First-principles data

## CMo2 (P-3m1), (10-10)-plane biaxial strain: -1.5%
r2SCAN results
density of states within about 0.2 eV of the Fermi level: 0.449 states/eV per atom
mean Fermi velocity: 6.673 10⁵ m/s
energy relative to the unstrained cell: 10.11 meV/atom
mean in-plane stress, positive in tension: -8.994 GPa

## NbPt3 (P4/mmm), cell parameters taken from MoPt3
HSE06 results
density of states within about 0.2 eV of the Fermi level: 0.597 states/eV per atom
mean Fermi velocity: 6.901 10⁵ m/s

## Cu6Al2B (Fm-3m)
r2SCAN results
density of states within about 0.2 eV of the Fermi level: 0.279 states/eV per atom

## CaPtSn (P4/nmm)
LDA results
density of states within about 0.2 eV of the Fermi level: 0.599 states/eV per atom

## BaNiSn3 (I4mm), on the lattice of SrNiSn3
HISS+SOC results
density of states within about 0.2 eV of the Fermi level: 0.280 states/eV per atom

## Sc2Co3Ga (R-3m), +1% uniaxial strain along [1-100], other dimensions held
r2SCAN results
density of states within about 0.2 eV of the Fermi level: 1.136 states/eV per atom
energy relative to the unstrained cell: 1.094 meV/atom
uniaxial stress, positive in tension: 2.456 GPa

## LaYBi2 (R-3m)
PBEsol results
density of states within about 0.2 eV of the Fermi level: 0.163 states/eV per atom
mean Fermi velocity: 6.038 10⁵ m/s
shear modulus (Hill average): 29.93 GPa
Young's modulus (Hill average): 76.22 GPa
elastic constant C11: 94.61 GPa
elastic constant C12: 29.58 GPa

## ZrCu2Ge (P63/mmc)
r2SCAN+SOC results
density of states within about 0.2 eV of the Fermi level: 0.131 states/eV per atom

## TiTaCu (P4/nmm)
r2SCAN+SOC results
density of states within about 0.2 eV of the Fermi level: 0.923 states/eV per atom

## TiNbCu (P4/nmm)
vdW-DF2 results
density of states within about 0.2 eV of the Fermi level: 0.998 states/eV per atom

## Pd2Ag2Al (I4/mmm), +1.5% shear strain between [100] and [001]
mBEEF results
density of states within about 0.2 eV of the Fermi level: 0.250 states/eV per atom
energy relative to the unstrained cell: 0.513 meV/atom
shear stress: 0.799 GPa

## SrIrGe3 (I4mm), on the lattice of SrNiGe3
LDA results
density of states within about 0.2 eV of the Fermi level: 0.311 states/eV per atom

## WIr (Cmmm)
HSE06 results
density of states within about 0.2 eV of the Fermi level: 0.572 states/eV per atom
mean Fermi velocity: 4.709 10⁵ m/s

## body-centered cubic lithium metal, +1.2% uniaxial deformation along [001]
HISS results
density of states within about 0.2 eV of the Fermi level: 0.395 states/eV per atom
mean Fermi velocity: 10.37 10⁵ m/s
energy relative to the unstrained cell: -0.103 meV/atom
uniaxial stress, positive in tension: -0.021 GPa

## HfIrSi2 (Pmn21)
TM results
density of states within about 0.2 eV of the Fermi level: 0.399 states/eV per atom

## Sc2TiRh3 (Cmmm)
PBEsol results
density of states within about 0.2 eV of the Fermi level: 0.735 states/eV per atom

## MgPd2As (Fm-3m), on the lattice of MgPd2Sb
MS2 results
density of states within about 0.2 eV of the Fermi level: 0.389 states/eV per atom
mean Fermi velocity: 5.592 10⁵ m/s

## Ta3ZrW2C3 (P3m1)
HSE06 results
density of states within about 0.2 eV of the Fermi level: 0.396 states/eV per atom

## CaMgIn (I4/mmm)
r2SCAN+SOC results
density of states within about 0.2 eV of the Fermi level: 0.622 states/eV per atom

## diiron phosphide (Fe2P) (I4/mcm)
HSE06 results
density of states within about 0.2 eV of the Fermi level: 0.400 states/eV per atom
spin polarisation near the Fermi level: -49.13 %
largest spin moment on one atom: 3.090 μB
measured: Fe2P (P-62m): ordered moment = 0.92 μB (single crystal, for Fe, 77 K, polarized neutron diffraction at liquid-nitrogen temperature)

## ZnNiCu (Imma), on the lattice of MgNiCu
r2SCAN results
density of states within about 0.2 eV of the Fermi level: 0.632 states/eV per atom
Drude plasma energy (mean over directions): 5.447 eV
resistivity times mean free path, ρλ (mean over directions): 8.457 10⁻¹⁶ Ω m²

## indium (In) (I4/mmm)
r2SCAN results
density of states within about 0.2 eV of the Fermi level: 0.407 states/eV per atom
mean Fermi velocity: 16.14 10⁵ m/s
Drude plasma energy (mean over directions): 10.64 eV
Drude plasma energy (in the basal plane): 10.44 eV
Drude plasma energy (along c): 11.01 eV
resistivity times mean free path, ρλ (mean over directions): 7.477 10⁻¹⁶ Ω m²
measured: plasma energy = 10.9 eV (unrestricted Drude plus two-Lorentz fit)

## Nb5Ag (Cmmm), -1.5% uniaxial strain along [100]
PBEsol results
density of states within about 0.2 eV of the Fermi level: 0.963 states/eV per atom
energy relative to the unstrained cell: 1.842 meV/atom
uniaxial stress, positive in tension: -2.221 GPa

## Ta2WTi (Fm-3m), cell parameters taken from Ta2WCu
LDA (VWN) results
density of states within about 0.2 eV of the Fermi level: 1.371 states/eV per atom
mean Fermi velocity: 4.922 10⁵ m/s

## Ti3Cu (Pm-3n)
AM05 results
density of states within about 0.2 eV of the Fermi level: 1.279 states/eV per atom

## L12 Ni3Ge (Pm-3m), -0.8% uniaxial deformation along [111]
PBEsol results
density of states within about 0.2 eV of the Fermi level: 0.587 states/eV per atom
mean Fermi velocity: 1.453 10⁵ m/s
energy relative to the unstrained cell: 0.686 meV/atom
uniaxial stress, positive in tension: -2.521 GPa

## NbW2RuC4 (Cmm2)
HSE12s+SOC results
density of states within about 0.2 eV of the Fermi level: 0.171 states/eV per atom

## Mo5Al (Cmmm), cell parameters taken from Nb5Al
optB88-vdW results
density of states within about 0.2 eV of the Fermi level: 1.062 states/eV per atom

## Mg2ScZn6 (P6/mmm)
BEEF-vdW results
density of states within about 0.2 eV of the Fermi level: 0.514 states/eV per atom

## T′-La2CuO4 (I4/mmm)
BEEF-vdW results
density of states within about 0.2 eV of the Fermi level: 0.143 states/eV per atom

## Au4Co3 (I4/mmm)
PBEsol results
density of states within about 0.2 eV of the Fermi level: 1.055 states/eV per atom
spin polarisation near the Fermi level: -70.00 %
shear modulus (Hill average): 46.16 GPa
Young's modulus (Hill average): 127.8 GPa
elastic constant C11: 260.3 GPa
elastic constant C12: 139.9 GPa

## Pd2AgB (R3m)
PBEsol results
density of states within about 0.2 eV of the Fermi level: 0.239 states/eV per atom
mean Fermi velocity: 8.076 10⁵ m/s
shear modulus (Hill average): 33.30 GPa
Young's modulus (Hill average): 92.79 GPa
elastic constant C11: 170.2 GPa
elastic constant C12: 111.5 GPa